compound, space group, case, theory, remark, result, measured
Zr2BTe, R-3m, -, HSE, -, D(E) averaged from about 0.2 eV below to about 0.2 eV above EF 0.344 states/eV per atom; Fermi velocity averaged over the Fermi surface 6.191 10⁵ m/s, -
Zr3V3C5N, P4/mmm, -, GGA-PBEsol, -, net magnetization 0.0 μB/atom, -
cubic InAgLi₂, #216, -, HSE, -, D(E) averaged from about 0.2 eV below to about 0.2 eV above EF 0.288 states/eV per atom; Fermi velocity averaged over the Fermi surface 11.71 10⁵ m/s, -
triclinic In₂AgLiSe₃S, #1, -, r²SCAN, -, conduction-band effective mass 0.17 mₑ, -
cubic LiKO, #216, lattice parameters set to LiAgO values, GGA-PBEsol, -, lowest zone-centre optic mode frequency (negative when imaginary) 267.4 1/cm, -
Sr2Mg2HfScPt4, C222, -, optPBE-vdW, -, formation energy -0.9 eV atom⁻¹, -
monoclinic LuFCl₂, #15, pressure: 16 GPa, HSE, -, calculated band gap Eg 6.3 eV, -
rhombohedral AuCsF₆, #148, -, r²SCAN, doubtful: two programs disagree under PBEsol, volume 18 Å³/atom, -
orthorhombic AlAg, #38, -, r²SCAN, -, volume 18 Å³/atom, AlAg (R-3m): volume = 17.18 Å³/atom (diffraction)
orthorhombic Mo₂TaSi₆, #21, -, MACE-MPA-0 (machine-learned potential), -, bulk modulus B 265 GPa, -
orthorhombic Bi₂Ag₂SeSF₄, #38, -, HSE, -, highest Γ-point phonon frequency of the simulation cell 393.7 1/cm, -
rhombohedral Al₄Pt, #166, -, r²SCAN, -, "D(E) averaged from about 0.2 eV below to about 0.2 eV above EF 0.364 states/eV per atom; Drude plasma energy ħω_p averaged over directions 7.978 eV; unscreened plasma energy in the basal plane 7.746 eV; c-axis Drude plasma frequency 8.421 eV; bulk resistivity × MFP, directional mean 8.609 10⁻¹⁶ Ω m²; in-plane ρ0 × λ (⊥ c) 9.302 10⁻¹⁶ Ω m²", -